Calculated properties

| Crystal | Symmetry | Case | Theory | Remark | Result | experimental value |
|---|---|---|---|---|---|---|
| HfZr3Se8 | P-43m, no. 215 | at 0.5 GPa | DFT-PBEsol | - | unit-cell parameter a 6.513 Å; ρ 6.516 g/cm³; ⟨dNN⟩ 2.654 Å; minimum first-shell coordination distance d_min of Hf 2.571 Å; maximum first-shell bond length around hafnium 2.571 Å; ΔV/V0 -0.546 % | - |
| zirconium(IV) sulfide | P-3m1, no. 164 | - | DFT (LDA) | - | elastic constant C33 60.24 GPa; elastic constant C44 16.73 GPa; Poisson's ratio (Hill) 0.216 | - |
| Pb4SeTe3 | R-3m | +1.2% biaxial strain in the (0001) plane | GFN1-xTB (tight binding) | - | strain energy 1.902 meV atom⁻¹; mean in-plane stress (negative in compression) 0.870 GPa | - |
| vacancy-ordered double perovskite rubidium hexaiodoplatinate | - | - | DFT-r2SCAN | - | unit-cell parameter a 11.38 Å; ρ 5.089 g/cm³; ⟨dNN⟩ 2.989 Å | a = 11.217 Å (diffraction) |
| Hf3ZrSe7Te | - | atomically thin sheet, +4.8% biaxial strain in its plane | DFT-PBEsol | - | strain energy 39.49 meV atom⁻¹; average in-plane stress (tensile positive) 3.107 N/m | - |
| Fe2Au3Ni3 | P-4m2, no. 115 | - | DFT-PBEsol | - | magnetization M 1.05 μB per atom | - |
| YBi2O4Cl | P4/mmm, no. 123 | - | DFT-PBEsol | - | lowest zone-center optical phonon frequency (negative if imaginary) 56.73 cm-1; ⟨ε∞⟩ 5.758; directionally averaged long-wavelength refractive index 2.400 | - |
| CdSiBi2 | P3m1 | - | DFT-r2SCAN | - | Fermi velocity averaged over the Fermi surface 4.185 10⁵ m/s | - |
| Sc4Ga3BN8 | Pm | - | PET-OMat-S (machine-learned potential) | without LO-TO splitting | maximum zone-center phonon frequency (no LO-TO splitting) 1082 cm-1 | - |
| InAlPAs | Pmm2, no. 25 | at 1 GPa | DFT-PBE | - | cell volume per atom 24.4 A^3/atom | - |
| PbCd2SSe2 | P-3m1, no. 164 | - | DFT-PBE | without LO-TO splitting | maximum zone-center phonon frequency (no LO-TO splitting) 200 cm-1 | - |
| In2Ga3AlSb6 | P3m1, no. 156 | +4.5% shear strain between [1-100] and [11-20] | PET-OMAD-S+D3(BJ) (machine-learned potential) | - | strain energy 4.683 meV atom⁻¹; shear component of the stress tensor 1.123 GPa | - |